Simulation summary

Measurements on CsYCdSe3 (Cmcm) find a volume of 30.91 Å³/atom (153 K, diffraction). When orthorhombic CsYCdSe₃ (Cmcm) is calculated with r2SCAN+D3, the cell volume per atom is 31.2 Å^3/atom.